Simulation summary

Calculations on Al2B4Hf3 (R32, rhombohedral) with PET-OMAD-S (machine-learned potential) yield a lowest zone-center optical phonon frequency (negative if imaginary) of 109.2 cm^-1. With PBEsol, we obtain for AsIn5NP3 (Imm2, orthorhombic) (-1% uniaxial strain along [100]) a volume per atom of 23.5 Å^3/atom. Calculations on PtRhSi (F-43m, cubic) with PBEsol yield a bulk modulus B0 of 235 GPa. Calculations on BrI3Rb2Sn (Immm, orthorhombic) with PET-OMat-S (machine-learned potential) yield a formation energy of -1.26 eV per atom. Calculations on ordered Ga0.25Al0.75As (P-43m, cubic) (+3% biaxial strain in the (001) plane) with PBEsol (remark: without LO-TO splitting) yield a top zone-centre optical mode of 363 cm^-1. With r2SCAN, we obtain for CuMoTi (P4/nmm, tetragonal) a formation energy of -0.17 eV per atom. With PET-OMAD-S (machine-learned potential), we obtain for BaPb3S4 (Cmmm, orthorhombic) a formation energy of -0.93 eV per atom. Calculations on AsCdGaS (R3m, rhombohedral) with DD-RSH-CAM yield a theoretical lowest direct band-gap energy E_dir of 1.541 eV. With sX-LDA, we obtain for Ag3BiSe4 (P-43m, cubic) an electronic density of states near the Fermi level (within about 0.2 eV) of 0.326 states/eV per atom. Calculations on CuSiSr (P-6m2, hexagonal) with PBEsol yield a ρph(300 K) in the ab plane of 12.94 micro-ohm cm, a phonon-limited resistivity along the c axis at 300 K of 129.4 micro-ohm cm, an electron-phonon mass enhancement parameter λ of 0.378 and an electron mean free path λ (300 K) of 7.663 nm. With rMS-RPBEl, we obtain for AsO10SbTa2 (P-4, tetragonal) an effective mass of electrons of 0.52 m_0. Calculations on Au3SSe3V (R3m, rhombohedral) with MN12-L (remark: doubtful: the gap is so narrow that the bands may be inverted) yield a mh* (harmonic average over directions) of 0.371 m_0. Calculations on CaMg2NSb (P4/mmm, tetragonal) with r2SCAN yield a strong-absorption edge at α = 10 × 10⁴ cm⁻¹ of 1.500 eV, a reflectance at 589 nm of 31.99 %, a RI at 589 nm of 3.455, a k (589 nm) of 0.686, a RI at 193 nm of 1.417 and a k (193 nm) of 1.846. Calculations on BaO3Sb (R-3, rhombohedral) (-0.75% biaxial strain in the (11-20) plane) with rev-vdW-DF2 yield a theoretical band gap of 0.89 eV. When unstrained BaO3Sb (breathing-distorted cubic perovskite, Fm-3m) is measured, the smallest direct gap is 2.54 eV (powder, 300 K, diffuse reflectance spectroscopy). Calculations on hexagonal perovskite barium nickel trioxide (+0.75% biaxial strain in the (10-10) plane) with r2SCAN yield a unit cell dimension c of 4.815 angstrom, a ρ_calc of 6.071 g/cm3, a mean nearest-neighbour distance of 2.061 angstrom, a min. Ba–1NN distance of 2.821 angstrom, a longest Ba–X distance (X = first-shell neighbor) of 3.032 angstrom and a lattice strain Δd/d0 of the (10-10) planes of -0.443 %. When unstrained BaNiO3 (two-layer hexagonal, P63/mmc) is measured, c = 4.83 Å. Calculations on Al6As7B (R3m, rhombohedral) with PBEsol yield an aggregate shear-wave velocity VS of 3.271 km s⁻¹ and a θD from the mean sound velocity of 389.4 K. With LDA, we obtain for Cu2HgPbS4 (I-42m, tetragonal) an electronic density of states near the Fermi level (within about 0.2 eV) of 0.280 states/eV per atom. Calculations on stannite-type Cu2SiTe4Zn with r2SCAN yield a theoretical lowest direct band-gap energy E_dir of 0.579 eV. In the lab, Cu2SiTe4Zn (I-42m) shows a band gap of 1.47 eV (tetragonal). With PBEsol, we obtain for BaHN (I4mm, tetragonal) (remark: without LO-TO splitting) a top zone-centre optical mode of 3228 cm^-1. Calculations on ScAsO4 (Cmmm) with r2SCAN yield an effective mass of electrons of 0.37 m_0. Calculations on BrCl3KNa2Tl (Pm, monoclinic) with r2SCAN yield a lowest zone-center optical phonon frequency (negative if imaginary) of 46.83 cm^-1. Calculations on InB3N4 (P-43m) with PBEsol yield a lowest zone-center optical phonon frequency (negative if imaginary) of 271.3 cm^-1, an average high-frequency dielectric constant of 5.659, a lattice thermal conductivity at 300 K, averaged over x, y and z of 15.86 W/mK, an average κL at 300 K (isotopically pure) of 16.01 W/mK, a directionally averaged long-wavelength refractive index of 2.379 and a linear birefringence (e-ray index minus o-ray index) of 0.000. Calculations on ordered In0.25Al0.25Ga0.5P (Pmm2, orthorhombic) with HSE06 yield a volume per atom of 21.6 Å^3/atom. With PBEsol, we obtain for WPdPt (Cmcm) (on the lattice of WPdNi) an electronic density of states near the Fermi level (within about 0.2 eV) of 0.549 states/eV per atom.